DFT-r2SCAN gives LuB3O6 (space group R3c) a net magnetic moment of 0.00 μB per atom. Boltzmann equation in r2SCAN predicts that Li3Zr3TiNi4In3Pb (space group Cm) (temperature: 300) has a mean lattice thermal conductivity at 300 K by the Boltzmann equation in r2SCAN of 4.81 W/(m K), a lattice thermal conductivity in its worst direction at 300 K by the Boltzmann equation in r2SCAN of 4.41 W/(m K), a ratio of the best direction's lattice thermal conductivity to the worst's at 300 K by the Boltzmann equation in r2SCAN of 1.19, a mean width of the phonons, as a share of their frequency, at 300 K by the Boltzmann equation in r2SCAN of 0.86 % and a share of the lattice thermal conductivity that is tunnelling between modes at 300 K by the Boltzmann equation in r2SCAN of 3.38 %. DFT-r2SCAN predicts that VPd3 (space group P63/mmc) has a bulk modulus of 186 GPa. As measured, VPd3 (I4/mmm) has a bulk modulus of 180.3 GPa (ultrasonic sound velocities at 10 MHz). r2SCAN+D4 predicts that BiAsO3 (space group Cc) (remark: without LO-TO splitting) has a highest zone-center phonon frequency of 731 cm⁻¹. HSE06+D3 gives AgSn2P3 (space group Cmc21) a net magnetic moment of 0.00 μB per atom. DFT-r2SCAN predicts that the (111) surface of pyrite-type GeO2 has a surface energy of 0.81 J/m². r2SCAN+U predicts that FeSn2SbO8 (space group P2) has a density of 6.60 g/cm³ and an energy above competing phases of 18 meV/atom. DFT-r2SCAN gives FeCoNiCu (space group Pmmm) a net magnetic moment of 1.39 μB per atom. the Bethe-Salpeter equation (on r2SCAN's bands, from G0W0's gap) predicts that SnTe3O8 (space group Ia-3) (gap: G0W0) has a calculated photon energy of the first bright exciton (counted from G0W0's gap) of 4.70 eV. DFT-r2SCAN gives Li2CuVS4 (space group Pma2) a net magnetic moment of 0.00 μB per atom. DFT-r2SCAN predicts that Sc5As4S (space group Immm) has a net magnetic moment of 0.00 μB per atom. DFT-HSE06 gives C8H10BN (space group P21) a calculated band gap of 2.14 eV. AMSET without the carriers' screening of phonons (r2SCAN's bands fitted to HSE06's, with spin-orbit coupling) gives ZnAl2GeSb4 (space group I-42m) (temperature: 600, bands: hse06, carriers: electrons, doping: 19) a share of polar phonons in the pure crystal's scattering of electrons at 600 K of 82 %, a rate at which polar phonons scatter electrons in the pure crystal at 600 K of 8.8 per ps and a Seebeck coefficient with 10¹⁹ electrons per cm³ at 600 K by AMSET of -263 μV/K. DFT-r2SCAN predicts that the (11-21) surface of Pb2GeO6 (space group P321) has a surface energy of 1.01 J/m². PBEsol, with the gap widened to HSE06's gives Hg2GeSe4 (space group I-42m) (carriers: holes) an electronic permittivity with the gap widened to HSE06's of 8.4 and a static permittivity with the gap widened to HSE06's of 16.1. DFT-r2SCAN predicts that Ti3VMoC5 (space group R3m) has a logarithmic mean energy of the phonons that couple in r2SCAN of 27.8 meV, a London penetration depth without defects in r2SCAN of 70 nm, a coherence length without defects in r2SCAN of 52 nm, a spread of the superconducting gap over the Fermi surface in r2SCAN of 89 % and a product of λ and the phonons' mean square energy in r2SCAN of 1096 meV². DFT-r2SCAN predicts that the (0001) surface of Na3CaCrRe3B8P16 (space group R3m) (no spin) has a surface energy of 0.97 J/m². DFT-r2SCAN gives CuZnS2 (space group R3m) a share of sunlight that a flat surface absorbs of 76 %, a transmittance of daylight through a film 10 nm thick of 82 %, a reflectance at 633 nm of 16 %, a mean ε2 of the transitions between bands from 800 to 2500 nm of 3.0, a mean absorption of a small sphere in water from 700 to 1350 nm of 11.0 μm² per μm³ and a mean absorption of a small sphere in water from 400 to 700 nm of 4.3 μm² per μm³. G0W0 from r2SCAN (with r2SCAN's spin-orbit coupling added) predicts that Sr2H2O (space group P-3m1) has a calculated least direct gap by G0W0 with spin-orbit coupling of 5.63 eV and a calculated excess of the least direct gap over the band gap by G0W0 with spin-orbit coupling of 1.22 eV. DFT-r2SCAN gives YSc2N (space group P63/mmc) a highest vibration at Γ, without the longitudinal shift of 427 cm⁻¹, a lowest optical vibration of 44 cm⁻¹ and a frequency of Y in step with its own copies of 70 cm⁻¹. DFT-r2SCAN predicts that LaPt4Ag (space group F-43m) has a formation energy of -0.79 eV per atom. r2SCAN+U predicts that FePt2SbO8 (space group Imm2) has a calculated band gap of 0.88 eV. DFT-r2SCAN predicts that Sc7As3Se6 (space group P4/mmm) (temperature: 300) (remark: without scattering by electrons) has a lattice thermal conductivity in its best direction at 300 K by the Boltzmann equation in r2SCAN of 8.56 W/(m K), a mean lattice thermal conductivity with one isotope of each element at 300 K by the Boltzmann equation in r2SCAN of 6.83 W/(m K), a lattice thermal conductivity along a at 300 K by the Boltzmann equation in r2SCAN of 5.74 W/(m K), a lattice thermal conductivity along b at 300 K by the Boltzmann equation in r2SCAN of 5.74 W/(m K) and a lattice thermal conductivity along c at 300 K by the Boltzmann equation in r2SCAN of 8.56 W/(m K). DFT-PBEsol predicts that PtAu2Al6 (space group Immm) has a density of 7.81 g/cm³ and a states at Fermi level of 0.33 per eV per atom. DFT-r2SCAN predicts that HfRe2B (space group Cmcm) has a shear modulus of 152 GPa and a Young's modulus of 386 GPa. DFT-r2SCAN gives rock-salt ScN (space group Fm-3m) a calculated least direct gap of 1.29 eV. As measured, ScN (Fm-3m) has a smallest direct gap of 2.1 eV (rock-salt). r2SCAN+rVV10 predicts that Rb3KGa4O8 (space group P212121) has a density of 4.61 g/cm³, an energy above competing phases of 5 meV/atom and a cohesive energy of 4.43 eV/atom. r2SCAN, from the optical spectrum gives SrPd2Au4 (space group I4/mmm) a plasma energy of the free electrons of 3.83 eV. r2SCAN+rVV10 gives InTe3 (space group Cmcm) a density of 6.73 g/cm³, an energy above competing phases of 79 meV/atom, a cohesive energy of 2.73 eV/atom and a states at Fermi level of 0.35 per eV per atom. DFT-r2SCAN gives La2YTa3O12 (space group C2/c) a shear modulus of 63 GPa and a Young's modulus of 164 GPa. Boltzmann equation in r2SCAN predicts that Zn3CoS4 (space group I-42m) (temperature: 300) (remark: without scattering by spins) has a mean lattice thermal conductivity in r2SCAN at 300 K of 36.5 W/(m K), a lattice thermal conductivity in its worst direction at 300 K by the Boltzmann equation in r2SCAN of 36.11 W/(m K) and a ratio of the best direction's lattice thermal conductivity to the worst's at 300 K by the Boltzmann equation in r2SCAN of 1.02. r2SCAN+rVV10 predicts that β-Hg(IO3)2 has a shear modulus of 19 GPa and a Young's modulus of 50 GPa.